Formula & Space group & Method & Average volume per atom [Å3/atom] & lab value \\
\hline
tetragonal PdCu4 & P4_2/m & DFT (r2SCAN) & 12 & volume 12.44 Å³/atom (diffraction) \\
β-Ga2Se3 & Cc & HSEsol & 24 & volume 24.56 Å³/atom (diffraction) \\
GaAl3N4 & Pm & DFT (r2SCAN) & 11 & - \\
tetragonal CuCd2AlTe4 & I-42m & r2SCAN+rVV10 & 31 & - \\